Computed values

When BN (hexagonal (h-BN), P63/mmc) is measured, the smallest direct gap is 6.45 eV (film, doped, 300 K, photocurrent excitation spectroscopy). We ran GW (G₀W₀@PBE) on zinc-blende BN and found that its calculated direct gap E_g,dir is 10.99 eV.
Experimentally, SiO2 (P42/mnm) has an optical gap of 8.75 eV (single crystal, 290 K, optical absorption threshold). When β-cristobalite SiO2 in I-42d, No. 122 is calculated with PBE0@PBE, the calculated direct gap E_g,dir is 8.493 eV.